First-principles data

Sn3MgO4 (space group Amm2, #38) | DFT (LDA) | volume: 17 Å³/atom
CaMgAgLa (space group Imm2) | DFT-PBEsol | volume: 27 Å³/atom
Sn2GeSi (space group R3m, #160) | PET-OMAD-S (machine-learned potential) | volume: 28 Å³/atom
dolomite-type BaB2TiO6 | DFT-PBEsol | volume: 12 Å³/atom; vs expt.: volume 11.92 Å³/atom (diffraction)
CsBaSb (space group P4/nmm, #129) | DFT (LDA) | volume: 47 Å³/atom
YAuZn2Ga (space group I-4m2, #119) | DFT (LDA) | volume: 18 Å³/atom
CsRbAuF6 (space group Cm, #8) | DFT-HSE06 | volume: 19 Å³/atom
Li3Tl (space group Fm-3m), +1% biaxial strain in the (111) plane | SCAN | volume: 18 Å³/atom; vs expt.: unstrained Li3Tl (Fm-3m): volume 18.55 Å³/atom (diffraction)
Sc4AgAl3 (space group I4/mmm) | r2SCAN+D3(BJ)-ATM | volume: 19 Å³/atom
AgNaSn2Cl6 (space group R3) | N12-SX | volume: 31 Å³/atom
Lu2N (space group R-3m, #166) | r2SCAN+D3(BJ) | volume: 18 Å³/atom
tetragonal SrCuO2 | PET-OMAD-S (machine-learned potential) | volume: 13 Å³/atom
LaPdSi (space group P-6m2, #187) | DFT-HSE06 | volume: 22 Å³/atom
Pd2Tl3 (space group P-3m1) | DFT-r2SCAN | volume: 22 Å³/atom
Mg2Au2Ga (space group C2/m, #12) | PET-OMat-S (machine-learned potential) | volume: 19 Å³/atom
Zr2AgIn (space group Cmmm, #65) | DFT-HSE06 | volume: 21 Å³/atom